First-principles data

When the (010) surface of Ga4N2PAs [Cm] (5.3 Å film) is calculated with DFT (r2SCAN), the ionization energy is 5.44 eV.
When the (0001) surface of MnPt3Sb8 [R-3] (7.4 Å film) is calculated with DFT (r2SCAN) (remark: not the ground state), the work function is 4.59 eV.
We ran DFT (PBEsol) on NaLi4NBr2 [R-3m] and found that its computed band gap is 1.45 eV.
We ran AM05 on a Nb_Ta center in TaVW4Mo2 [No. 115] (1 out of 4) and found that its density of states within about 0.4 eV of the Fermi level is 0.463 states/eV per atom.
When a (11-20) slab of HfTiNbN3 [No. 156] (6.2 Å slab) is calculated with DFT (r2SCAN), the density of states within about 0.2 eV of the Fermi level is 0.454 states/eV per atom.
When Hf3ZrNi4Ga2BiSb [C2] is calculated with SG4, the volume is 17.7 Å³/atom.
When L12 PtNi3 [No. 221] is calculated with r²SCAN-L, the density of states within about 0.4 eV of the Fermi level is 1.339 states/eV per atom, the spin polarisation near the Fermi level is -60.63 % and the largest spin moment on one atom is 0.749 μB.
In experiments on MnPtGe (P-62c), the saturation moment per atom is 1.1 μB (powder, 1.8 K, SQUID magnetometry). We ran DFT (r2SCAN) on MnPtGe [No. 187] and found that its net moment is 1.32 μB/atom.
When a Ti_Zr center in K2PbZrTe4 [No. 10] (1 out of 4) is calculated with DFT (r2SCAN), the substitution energy is 1.22 eV.
We ran DFT (r2SCAN) on Ca6ZnGa [No. 139] and found that its lattice constant a is 5.296 Å and its lattice constant c is 18.97 Å.
When a thin film exposing the (110) face of MnAu2Zn (~9 Å thick) is calculated with DFT (PBEsol), the net moment is 1.04 μB/atom.
When Pd substituting for Ni in Ni3Ga7 [Im-3m] (1 in 12) is calculated with DFT (r2SCAN), the lattice constant a is 8.395 Å, the mean distance from the doped site to its 9 nearest neighbours is 2.567 Å and the change in volume per atom is 1.300 %.
We ran MACE-MPA-0 (machine-learned potential) on an As_P× center (site 2 of 2) in In7P2As4Sb [No. 1] (42-atom supercell, referenced to the pure elements) and found that its defect formation energy is -0.13 eV.
We ran rev-vdW-DF2 on a (010) slab of ZrPd2Si2 [No. 36] (5.6 Å slab) and found that its density of states within about 0.2 eV of the Fermi level is 0.512 states/eV per atom.
We ran MS0 on a V_Cl× center in Al2Te2ClI [No. 8] (supercell of 36 atoms) and found that its net spin moment of the cell is 0.999 μB and its largest spin moment on one atom is 0.187 μB.
When a (010) slab of Mg2GeSiO6 [No. 14] (5.0 Å slab) is calculated with HISS, the ionization energy is 7.85 eV.